Simulation summary

DFT (PBEsol) run on iron trigallide (#136) finished: density = 7.067 g/cm³, mean distance to the nearest neighbour = 2.356 Å, lattice constant a = 6.200 Å, lattice constant c = 6.479 Å, mean distance from the Fe site to its 8 nearest neighbours = 2.414 Å; vs experimental value: a = 6.267, c = 6.56 Å (tetragonal, powder XRD)
DFT (PBE) run on Ta5NbN3 (Cm) finished: density of states within about 0.2 eV of the Fermi level = 0.355 states/eV per atom
DFT (PBE) run on SnGe (#194) finished: energy of formation = 0.19 eV/atom
PET-MAD-S 1.6 (machine-learned potential) run on La2TiMoN4 (P-6m2) finished: shear modulus (Hill average) = 107.3 GPa, Young's modulus (Hill average) = 270.5 GPa, elastic constant C11 = 309.4 GPa, elastic constant C12 = 94.75 GPa, elastic constant C13 = 118.5 GPa, elastic constant C33 = 439.4 GPa
GW (G0W0 from PBE) run on Al3AsSb2 (#156), +1.5% (11-20) biaxial strain finished: computed band gap = 0.91 eV
rVV10 run on PbSiP2 (#160), at a pressure of 2 GPa finished: lattice constant a = 3.751 Å, lattice constant c = 24.84 Å, density = 4.893 g/cm³, mean distance to the nearest neighbour = 2.355 Å
DFT-LDA run on Pb3TeO6 (#11) finished: volume = 16.9 Å³/atom
r2SCAN meta-GGA run on Co2NiSi6 (#15) (remark: doubtful: it includes the strain energy of another functional's geometry) finished: energy relative to the Immm order = -0.044 meV/atom